Simulation summary

PBE+U gives F12 Fe5 Li1 in Cmmm, orthorhombic an average volume per atom of 12.2 Å³/atom.
DFT-LDA gives FePd3B2 in Fmm2 (remark: not the ground state) a calculated VBM–CBM gap of 0.00 eV.
DFT-LDA predicts that Ga1 N3 Sc2 in C2/m, monoclinic has a formation energy per atom of -1.63 eV atom⁻¹.
GW (G₀W₀@PBEsol) gives Cd1 Te2 Zn1 in P3m1, trigonal (-2.4% biaxial strain parallel to (0001)) a calculated VBM–CBM gap of 1.28 eV.
DFT (PBEsol) gives Sn4Ge3Si5 in Cm (at 2 GPa) an average volume per atom of 25.8 Å³/atom.
PET-OMat-S (machine-learned potential) predicts that Cl2 Cs1 Cu1 in Cmcm, orthorhombic has a min. optical phonon freq. at Γ (imag. as negative) of -60.33 1/cm.
HSE06@PBE predicts that In2BrI in Cm (+2% biaxial strain in the (001) plane) (remark: doubtful: the k-points may have missed a band edge, or a crossing of bands) has a calculated VBM–CBM gap of 0.89 eV.
In the lab, O2 Sn1 (P42/mnm) shows a volume of 11.92 Å³/atom (diffraction). SevenNet-l3i5 (machine-learned potential) gives O2 Sn1 in P3_121, trigonal an average volume per atom of 18.0 Å³/atom.
GLLB-SC predicts that As1 Au1 K2 in Cmcm, orthorhombic (+1% biaxial strain parallel to (001)) (remark: doubtful) has a hole conductivity effective mass (directional harmonic mean) of 2.065 m_0.
DFT (PBEsol) predicts that Pt1 Se1 Te1 in P3m1, trigonal has a density of states within about 0.2 eV of the Fermi energy of 0.346 states/eV per atom and an avg. Fermi velocity vF of 5.124 10⁵ m/s.
MEAM (force field) gives Ni5 Pt1 in Pmmm, orthorhombic (-2% [001] uniaxial strain) a ΔE vs. the undeformed cell of 3.431 meV atom⁻¹ and a uniaxial stress σ (positive in tension) of -4.888 GPa.
MACE-MPA-0 (machine-learned potential) predicts that AgAlPCl in R3m (remark: doubtful: it includes the strain energy of another functional's geometry) has a formation energy per atom of -0.38 eV atom⁻¹.
DFT (PBEsol) predicts that In4 Te1 in P-42_1c, tetragonal has an average volume per atom of 27.3 Å³/atom.
SevenNet-l3i5 (machine-learned potential) gives Ag1 In1 in Pm, monoclinic (+1.6% biaxial strain parallel to (001)) an average volume per atom of 21.6 Å³/atom.
PBE+D3(BJ) gives InS in Fm-3m an elastic modulus C44 of 16.50 GPa.
r²SCAN+D3(BJ)-ATM gives Cd1 Te5 in Pmna, orthorhombic (+0.5% [010] uniaxial strain) a density of states within about 0.4 eV of the Fermi energy of 0.481 states/eV per atom.
DFT (PBE) predicts that Cu1 Rh1 in P-6m2, hexagonal has a density of states within about 0.2 eV of the Fermi energy of 1.351 states/eV per atom, an avg. Fermi velocity vF of 2.837 10⁵ m/s, a spin polarization near EF of -21.20 % and a largest single-site spin moment (m_max) of 0.334 μ_B.
DFT (PBEsol) predicts that a two-dimensional structure of Mo1 S4 Ta1 (both in-plane lattice constants changed by +0.8%) has a density of states within about 0.2 eV of the Fermi energy of 0.432 states/eV per atom, a ΔE vs. the undeformed cell of 1.602 meV atom⁻¹ and an average in-plane stress (tensile positive) of 1.239 N/m.
DFT (PBE) gives Al2 Cu1 Ni2 Ru1 in P-4m2, tetragonal (at p = 20 GPa) a density of states within about 0.2 eV of the Fermi energy of 0.798 states/eV per atom.
HSE06@PBE predicts that Cd3 Mg1 S6 Zn2 in P3m1, trigonal (-1.5% [1-100] uniaxial strain) has a calculated min. direct gap of 2.227 eV.
DFT (PBE) gives Ga1 N1 Zn3 in Pm-3m, cubic a calculated VBM–CBM gap of 0.00 eV.
MACE-MPA-0 (machine-learned potential) gives C6 Ta5 Ti1 in Cmmm, orthorhombic (remark: without LO-TO splitting) a highest phonon wavenumber at q = 0 (without LO–TO splitting) of 638 1/cm.
DFT (PBEsol) gives As1 B3 P1 Sb1 in Cm, monoclinic an effective mass of electrons of 0.29 m_0.
DFT (PBEsol) gives Al1 F5 Ni1 in C2/m, monoclinic (-0.8% biaxial strain parallel to (001)) an average volume per atom of 11.1 Å³/atom.
DFT (PBE) predicts that Ga1 Pb1 Ti6 in P-6m2, hexagonal (+3% [11-20] uniaxial strain) has a c-axis length of 4.718 Å, a density of 6.611 g/cc, a mean distance to the closest neighbouring atom of 2.857 Å, a minimum first-shell coordination distance d_min of Pb of 2.892 Å, a distance from Pb to its farthest first-shell neighbor of 3.017 Å and an average transverse strain of -1.140 %.
When unstrained ZrO2 (P21/c) is measured, the volume is 11.74 Å³/atom (diffraction). rigid-ion Morse (force field) gives baddeleyite (ZrO2) (-2% [001] uniaxial strain) an average volume per atom of 11.6 Å³/atom.
PBE+D3(BJ) gives Ge2S3Se in P3m1 a min. optical phonon freq. at Γ (imag. as negative) of 30.54 1/cm.
As measured, YIn3 (Pm-3m) has a band gap of 0 eV (L1_2, a metal, no gap). DFT (PBE) gives AuCu3-type YIn3 in Pm-3m, cubic a calculated VBM–CBM gap of 0.00 eV.
Stillinger-Weber (force field) gives Cd2Zn8S8TeSe in Pm (+1.5% uniaxial strain along [100]) a ΔE vs. the undeformed cell of 1.584 meV atom⁻¹ and a uniaxial stress σ (positive in tension) of 1.549 GPa.
GFN1-xTB (tight binding) gives Al1 B3 N3 P1 in P3m1, trigonal a min. optical phonon freq. at Γ (imag. as negative) of -60.19 1/cm.
DFT (PBE) gives Ba2 Co3 P4 in Ibam, orthorhombic a unit-cell parameter a of 10.87 Å, a lattice constant b of 13.70 Å and a c-axis length of 5.216 Å.
Experimentally, unstrained SiC (21R, R3m) has a band gap of 2.86 eV (exciton energy gap, at 4.2 or 6 K). DFT (PBE) gives 21R-SiC in R3m (+0.75% uniaxial strain along [0001]) a calculated VBM–CBM gap of 1.83 eV.